Computed values

| Formula | Symmetry | Theory | Result | experiment |
|---|---|---|---|---|
| LaCo₁₃ | Fm3̄c | r2SCAN | atomic volume 12.6 Å³/atom | volume 12.99 Å³/atom (diffraction) |
| ScCuIn₂ | Cmcm | r2SCAN | ε2 at 3 eV excluding the intraband (Drude) term 22; ε2 at 5 eV excluding the intraband (Drude) term 7.7 | - |